Computed values

* Ti3Sb (space group Cmcm): DFT (PBEsol) volume 17.1 Å³ per atom; vs experimental value: Ti3Sb (Pm-3n): volume 17.76 Å³/atom (diffraction)
* Sr2Mn4Si3Ge (space group Amm2), at 4 GPa: SevenNet-0 (machine-learned potential) volume 17.1 Å³ per atom
* FeCoPt5 (space group R3m): DFT (PBEsol) volume 14.1 Å³ per atom
* Cd7 S5 Se1 Te1 (space group No. 160), 3 GPa: MACE-MPA-0 (machine-learned potential) volume 21.4 Å³ per atom
* CoPSe (space group P21/c), at 6 GPa: SOGGA11 volume 14.3 Å³ per atom
* Ni3 Te4 (space group No. 166): HSE06 hybrid DFT volume 20.0 Å³ per atom
* GaVO4 (space group Pnc2): DFT (PBEsol) volume 9.8 Å³ per atom
* C$_{14}$H$_4$I$_6$N$_4$ (space group No. 2): PBEsol+D3 volume 17.9 Å³ per atom
* Cd3 Mg2 Se4 Te1 (space group No. 44): HSE06 hybrid DFT volume 29.2 Å³ per atom
* C4 Hf3 Mo1 (space group No. 139): DFT (PBEsol) volume 11.6 Å³ per atom
* Pb2 S3 Se1 Sn2 (space group No. 139): PET-MAD-S 1.6 (machine-learned potential) volume 26.4 Å³ per atom
* Te1 Zn1 (space group No. 62): PET-OMAD-S+D3(BJ) (machine-learned potential) (remark: doubtful: it relaxed to a cell whose proportions differ from the given one's by over 8%) volume 26.0 Å³ per atom; vs experimental value: Te1 Zn1 (F-43m): volume 28.22 Å³/atom (diffraction)
* MoAu5 (space group P-62m), +2% biaxial strain in the (0001) plane: r2SCAN meta-GGA volume 17.6 Å³ per atom
* ordered Sn$_{1.25}$Ge$_{0.75}$Pb (space group No. 156): r2SCAN meta-GGA volume 33.9 Å³ per atom
* Pb4 Se3 Sn2 Te3 (space group No. 8), 1.5 GPa: DFT (PBEsol) volume 29.2 Å³ per atom
* Bi1 La1 Rb2 Se4 (space group No. 10), 1 GPa: DFT (PBEsol) volume 31.4 Å³ per atom
* Hf1 Mo1 N6 Zr4 (space group No. 6), uniaxial [001] strain of -1.2%: HSE06 hybrid DFT volume 11.4 Å³ per atom
* In2 K2 S3 Te1 (space group No. 5), +1% isotropic strain within the (010) plane: HSE06 hybrid DFT volume 32.9 Å³ per atom
* orthorhombic FeS$_2$: PET-OMAD-S+D3(BJ) (machine-learned potential) volume 12.7 Å³ per atom; vs experimental value: volume 13.61 Å³/atom (diffraction)
* Cd2Pb4I11Br (space group Pm): r2SCAN+rVV10 volume 39.3 Å³ per atom
* F8 Lu1 Sr1 Y1 (space group No. 15): r2SCAN meta-GGA volume 13.0 Å³ per atom
* In1 Ru4 Zr5 (space group No. 123), uniaxial [100] strain of +1.2%: PET-OMAD-S (machine-learned potential) volume 18.0 Å³ per atom
* Rb3 Sb1 Te4 (space group No. 217): MACE-MPA-0 (machine-learned potential) volume 45.3 Å³ per atom
* Hf1 O10 Si1 Zr3 (space group No. 160): DFT (PBEsol) volume 10.2 Å³ per atom